Computed values

formula, space group, case, method, remark, result, experiment
NiIrMn6N2, P4/mmm, at 2.5 GPa, LDA, -, cell parameter a 3.648 Å; unit-cell parameter c 7.286 Å; crystal density 10.42 g/cm3; mean nearest-neighbor separation 1.968 Å; d_min(Ni–first shell) 2.579 Å; maximum first-shell Ni–neighbour separation r_max 2.582 Å, -
beta-AgLi, Pm-3m, -, AM05, -, elastic stiffness coefficient c44 35.33 GPa; isotropic Poisson ratio (VRH) 0.371, -
Ni2PtCoSi4, P21/m, -0.8% biaxial strain in the (001) plane, PBE, -, cell parameter a 5.200 Å; cell parameter along the b axis 3.354 Å; unit-cell parameter c 11.74 Å; crystal density 7.845 g/cm3; mean nearest-neighbor separation 2.310 Å; d_min(Co–first shell) 2.296 Å, -
Cd2BeS2Se, Imm2, -, PET-MAD-S 1.6 (machine-learned potential), -, formation energy -0.9 eV per atom, -
alpha-Si3N4, P31c, -, HSE06@PBE, -, calculated band gap 6.1 eV, "optical gap = 5.6 eV (powder, diffuse reflectance edge)"
BiPb11, Pmm2, -1.6% uniaxial strain along [001], PBEsol, "doubtful: the k-mesh, or the interpolation on it, may be too coarse", cell parameter a 3.503 Å; cell parameter along the b axis 17.13 Å; unit-cell parameter c 5.916 Å; mean nearest-neighbor separation 3.433 Å; d_min(Bi–first shell) 3.433 Å; maximum first-shell Bi–neighbour separation r_max 3.587 Å, -
ordered In0.75Al0.25As, R3m, +0.75% biaxial strain in the (0001) plane, PBE, -, strain perpendicular to the (0001) plane -0.402 %, -
FeSi (iron monosilicide), P63/mmc, started as wurtzite, PBE, doubtful: it includes the strain energy of another functional's geometry, relative energy vs. the P213 polymorph 723.3 meV per atom, -
AgSbO3, C2/c, -, r²SCAN, doubtful: the gap is so narrow that the bands may be crossed or inverted, calculated band gap 0.1 eV, "band gap = 1.9 eV (powder, spectroscopic ellipsometry)"
Ag8Eu2As, Amm2, -, PBE+U, -, cell parameter a 4.481 Å; cell parameter along the b axis 18.38 Å; unit-cell parameter c 6.014 Å, -
AlIn2N3, P3m1, +1% biaxial strain in the (0001) plane, PBEsol+D3, -, calculated lowest direct band-gap energy E_dir 0.427 eV, -
AuLuPF, R3m, -, PET-MAD-S 1.6 (machine-learned potential), -, bulk modulus 152 GPa, -